Q: What does r²SCAN give for monoclinic cobalt metagermanate (FM)?
A: The volume is 11.0 Å³ per atom.
In experiments on CoGeO3 (C2/c), the volume is 11.11 Å³/atom (diffraction).

Q: What does GGA-PBE give for a two-dimensional structure of HfSe2Te2Zr?
A: The cell parameter a is 3.874 Å, the b lattice parameter is 6.707 Å, the average distance from each atom to its closest neighbor is 2.753 Å, the vertical distance between the top and bottom atoms is 3.368 Å, the shortest center-to-vertex distance in the Se coordination polyhedron is 2.662 Å and the first-shell Se bond distance (max.) is 2.696 Å.

Q: What does GGA-PBE give for Ni7Si4 [P-6m2, no. 187] (+1% equibiaxial strain in (0001))?
A: The near-Fermi-level density of states (DOS, window half-width ≈ 0.4 eV) is 0.492 states/eV per atom.

Q: What does PET-OMat-S (machine-learned potential) give for ZrN [P63/mmc] (+2.25% shear strain between [11-20] and [0001])?
A: The E(ε) − E(0) is 2.203 meV per atom and the shearing stress (τ) is 2.572 GPa.

Q: What does PBE+U give for CrO6TeTm [P-31c, no. 163]?
A: The volume is 12.4 Å³ per atom.

Task: estimate the PET-OMat-S (machine-learned potential) result for InN2Sc [Pmmn, no. 59].
Answer: volume 12.3 Å³ per atom

Task: estimate the PET-OMat-S (machine-learned potential) result for C3Nb2Ta3Ti [Cm, no. 8] (+1% equibiaxial strain in (001)).
Answer: E(ε) − E(0) 3.988 meV per atom and direction-averaged in-plane stress σ_ip (positive for tension) 4.507 GPa

Q: What does GGA-PBEsol give for Li2Sn2C3 [R3m] (+0.8% biaxial strain in the (0001) plane)?
A: The volume is 14.0 Å³ per atom.